Compound & Space group & System & Theory & Remark & Result & measured \\
\hline
trigonal MgNb$_{2}$O$_{6}$ (magnesium niobate) & #162 & - & r2SCAN+rVV10 & - & volume 11.7 Å³/atom & MgNb2O6 (Pbcn): volume 11.31 Å³/atom (diffraction) \\
β-cristobalite silicon dioxide & #122 & - & PBEsol & - & hole mass (harmonic mean over directions) 3.365 m_e & - \\
orthorhombic C$_{4}$H$_{10}$N$_{2}$O$_{4}$ & #19 & - & rVV10 & - & electron effective mass 3.34 m_e & - \\
Li2TeS4 & I-42m & - & optPBE-vdW & - & calculated band gap 1.50 eV & - \\
rocksaline MgWN$_{2}$ & - & - & r2SCAN+SOC & - & electron effective mass 0.48 m_e & - \\
tetragonal CoAg$_{5}$Al & #107 & - & EAM (force field) & - & lowest optical phonon at the zone centre (negative if imaginary) 48.14 cm⁻¹ & - \\
orthorhombic Sc$_{2}$IrCoGa$_{4}$ & #38 & biaxially strained by -1% in the (001) plane & r2SCAN & - & longest distance from Ir to its first shell of neighbours 2.892 Å; strain normal to the (001) plane 0.902 % & - \\
rhombohedral MoAlO$_{2}$ & #166 & under 4 GPa & PBEsol+DMFT & - & calculated band gap 0.00 eV & - \\
trigonal Hf$_{2}$ZrS$_{4}$Se$_{2}$ & #164 & - & SevenNet-0+D3(BJ) (machine-learned potential) & without LO-TO splitting & highest zone-center phonon 333 cm-1 & - \\
rhombohedral ordered SnS$_{0.4}$Se$_{0.4}$Te$_{0.2}$ & #160 & biaxially strained by -0.8% in the (10$\bar{1}$0) plane & PBEsol & - & volume 25.9 Å³/atom & - \\
monoclinic TlInTe & #12 & - & r2SCAN & - & density of states within about 0.2 eV of the Fermi level 0.104 states/eV per atom & - \\
hexagonal InBi (indium bismuthide) & #187 & - & r2SCAN & - & density 9.030 g/cm³ & - \\
tetragonal Rb$_{2}$Sc$_{2}$As$_{2}$S & #139 & - & PET-MAD-S 1.6 (machine-learned potential) & - & formation energy -1.23 eV/atom & - \\
rhombohedral Ni$_{3}$PO$_{7}$ & #160 & - & SevenNet-0 (machine-learned potential) & not the ground state; doubtful: it relaxed to a cell whose proportions differ from the given one's by over 8% & volume 11.3 Å³/atom & - \\
WZ aluminum arsenide & - & - & GFN1-xTB (tight binding) & - & volume 21.7 Å³/atom & AlAs (F-43m): volume 22.67 Å³/atom (diffraction) \\
orthorhombic Sr$_{3}$NbN$_{3}$ & #63 & - & PBEsol & doubtful & mean electronic relative permittivity 7.802; long-wavelength refractive index (mean over directions) 2.793 & - \\
ZnAl2O4 spinel & Fd-3m & -1% uniaxial strain along [110] & WC & - & calculated band gap 3.97 eV & - \\
monoclinic Mo$_{5}$Ir$_{3}$Ni$_{2}$ & #8 & under 10 GPa & HSE06 & - & density of states within about 0.2 eV of the Fermi level 0.601 states/eV per atom & - \\
tetragonal CeTeF & #129 & - & SevenNet-l3i5 (machine-learned potential) & - & formation energy -2.52 eV/atom & - \\
orthorhombic Ta$_{2}$MoO$_{8}$ & #35 & - & v2-sregTM & doubtful & electron effective mass 3.01 m_e & - \\
orthorhombic TaTiMn$_{4}$B$_{2}$ & #38 & under uniaxial strain of +1.6% in the [100] direction & r2SCAN & doubtful & density of states within about 0.2 eV of the Fermi level 0.589 states/eV per atom; spin polarisation near the Fermi level 3.43 %; largest spin moment on one atom 2.605 μB; energy relative to the unstrained cell 2.638 meV/atom; uniaxial stress, positive in tension 4.540 GPa & - \\
rhombohedral ordered Ge$_{0.5}$Si$_{0.5}$C & #160 & - & OFR2 & - & calculated band gap 0.00 eV & - \\
monoclinic Ba$_{2}$PbMoO$_{6}$ & #12 & - & SevenNet-0 (machine-learned potential) & - & bulk modulus 99 GPa & - \\
VPd3 & Pm-3m & -1% biaxial strain in the (001) plane & r2SCAN & - & magnetic moment 0.35 μB/atom & - \\